Calculated properties

According to r²SCAN, lead(II) oxide (PbO) [P4/nmm] has a magnetic moment per atom of 0.0 μB per atom.

According to r²SCAN, the (301) face of ZrWCo [Imma] has a surface energy σ of 2.6 J/m^2.

According to r2SCAN+U, quasi-harmonic to first order, samarium vanadate (SmVO₄) [P2₁/c] has an average linear thermal expansion coefficient at 300 K (r2SCAN+U) of 6.8 ppm/°C, a r2SCAN+U mean CLTE, 300 K to 1000 K of 7.9 ppm/°C, an average Grüneisen parameter at 300 K (r2SCAN+U) of 0.99 and a product of volumetric thermal expansion coefficient and isothermal bulk modulus at 300 K (r2SCAN+U) of 2.33 MPa/K. When SmVO4 (I41/amd) is measured, the linear thermal expansion coefficient is 5.77 10⁻⁶/K (303 to 1173 K, high-temperature powder XRD).

At the HSE level, KN₃H [P1] shows a V/N of 18 Å³ per atom.

At the r²SCAN level, the (111) face of Nb₆IrAl [Pm-3] shows a surface energy σ of 2.5 J/m^2.

According to PBE0, CaCl2 [Fm-3m] has a calculated minimum direct band gap of 7.04 eV, a density of 2.43 g/cc and an energy relative to the most stable decomposition products of 51 meV atom⁻¹. As measured, CaCl2 (Pnnm) has a band gap of 10.5 eV (single crystal, XPS and quantum yield) and a density of 2.15 g/cm³ (given as specific gravity).

At the r²SCAN level, Li₂CuAs [F-43m] shows a magnetic moment per atom of 0.0 μB per atom.

According to r2SCAN+rVV10, copper(I) selenide (Cu₂Se) [Pca2₁] has a bulk modulus B of 50 GPa.

At the r²SCAN level, ZnGaON [R3m] shows a density of 5.93 g/cc, an energy relative to the most stable decomposition products of 8 meV atom⁻¹ and a cohesive energy of 4.13 eV atom⁻¹.

At the HSE06 with spin-orbit coupling level, SnC₂NH₈I₂Br [P1] shows an Eg (HSE06+SOC) of 1.09 eV, a VBM spin splitting (HSE06) of 9 meV, a HSE06 linear spin-splitting constant α_VBM of 0.55 eV Å, a proportion of Rashba-type spin texture at the VB edge calculated with HSE06 of 69 %, a HSE06 share of the spin texture along one axis near the VBM of 72 % and a HSE06 overall share of valence-band-edge spins along a single axis of 72 %.

According to HSE, lithium disilicate (Li₂Si₂O₅) [P2₁/c] has a calculated minimum direct band gap of 7.18 eV.

According to DD-RSH-CAM with spin-orbit coupling, HgBe₅I₁₂ [C2] has an offset of the lowest direct gap above the band gap calculated with DD-RSH-CAM of 0.03 eV.

According to r²SCAN, Pr₄Zn₃Si₅ [P-6m2] has an energy relative to the most stable decomposition products of 4 meV atom⁻¹ and a N(EF) of 0.34 per eV per atom.

At the AMSET without the carriers' screening of phonons (r2SCAN's bands fitted to HSE06's, with spin-orbit coupling) level, Na₂Ni₃O₇ [P-1] (temperature: 600, bands: hse06, carriers: holes, doping: 19) shows a polar optical phonon scattering rate of holes in the pure crystal at 600 K of 169.9 per ps and a Seebeck coefficient calculated with AMSET at 600 K and a hole concentration of 10¹⁹ cm⁻³ of 692 μV/K.

According to r2SCAN+rVV10, the (10-14) surface of Ba2SbI [R-3m] has a surface energy σ of 0.4 J/m^2.

At the r²SCAN level, V2PdAu2N [P-3m1] shows a magnetic moment per atom of 0.0 μB per atom.

At the HSE06 with spin-orbit coupling level, GaSiTe [R-3m] shows a calculated band gap Eg of 1.0 eV.

At the r2SCAN+U level, the (010) face of chromium oxyhydroxide (CrO(OH)) [Pmn2₁] shows a surface energy σ of 1.2 J/m^2.

At the r²SCAN level, MgNbVIr₃Sb₃ [Cm] shows a density of 10.53 g/cc, an energy relative to the most stable decomposition products of 5 meV atom⁻¹ and a cohesive energy of 5.26 eV atom⁻¹.

At the r2SCAN with independent particles and HSE06's gap level, Ti6Sn7O26 [C2/c] (gap: HSE06, wavelength: 589, thickness: 500) shows a difference in optical absorption threshold between polarizations of 0.10 eV, an abs. coeff. (589 nm) of 0.00 per μm, a photovoltaic efficiency limit for an absorber thickness of 500 nm of 0.0 %, an independent-particle electronic dielectric constant of 4.57 and an Abbe's number of 23.5.

According to r2SCANh, CsMnGaF7 [C2] has a maximum local magnetic moment of 3.27 μ_B and a saturation magnetization of 0.31 T.

According to r²SCAN, gallium monoxide (GaO) [Pnnm] has a V/N of 15 Å³ per atom.

According to r²SCAN, spinel magnesium cobaltite (temperature: 300) has a κL along c at 300 K (r2SCAN-BTE) of 64.18 W/m·K and a κL(isotopically pure)/κL(natural) − 1 (r2SCAN, 300 K) of 1.2 %.

At the r²SCAN level, Ti3TaN4 [I4/mmm] shows a formation energy per atom of -1.7 eV atom⁻¹.

According to HSE, MnIr₂Se₄ [Fd-3m] (temperature: 300) (remark: without scattering by spins) has a lattice thermal conductivity along the most conductive direction at 300 K from the Boltzmann transport equation with HSE06 of 21.21 W/m·K, an average isotopically pure lattice thermal conductivity at 300 K (BTE, HSE06) of 21.69 W/m·K, a phonon thermal conductivity along a at 300 K from the BTE with HSE06 force constants of 21.21 W/m·K, a κ_lat along the b axis at 300 K from the phonon Boltzmann equation in HSE06 of 21.21 W/m·K and a lattice thermal cond. κ_latt ∥ c (T = 300 K, HSE06, Boltzmann eq.) of 21.21 W/m·K.

At the DD-r2SCANH with spin-orbit coupling level, SrCdO₂ [R-3m] shows a calculated band gap Eg of 4.1 eV.

At the Eliashberg theory (on r2SCAN's linear response, with PBEsol's spin-orbit correction) level, InTe [Fm-3m] (spin-orbit: if heavy) shows a r2SCAN superconducting coherence length in the clean limit, including any spin-orbit correction of 218 nm, a relative width of the superconducting gap distribution on the Fermi surface in r2SCAN, with any spin-orbit coupling correction of 26 % and a λ × mean-squared phonon energy from r2SCAN (SOC correction included, if any) of 72 meV².

According to r2SCAN+rVV10, Sc₂RhTa₃O₆F₁₂ [P-3] has a magnetic moment per atom of 0.0 μB per atom.

At the HSE06+D3 level, In₂GeTe [I-42d] shows a magnetic moment per atom of 0.0 μB per atom.

According to r²SCAN, Fe₂CoAl [Immm] has a magnetic moment per atom of 1.6 μB per atom.

According to phonons alone in r2SCAN, at 300 K, Dy₂MgGe₂ [P4/mbm] has a mean free path of conduction electrons at 300 K with the r2SCAN meta-GGA of 10.2 nm.

At the r2SCAN+rVV10 level, tin disulfide (SnS₂) [R-3m] shows a calculated minimum direct band gap of 1.97 eV. As measured, SnS2 (CdI2 type (C6), P-3m1) has a smallest direct gap of 2.88 eV (direct transition, optical absorption).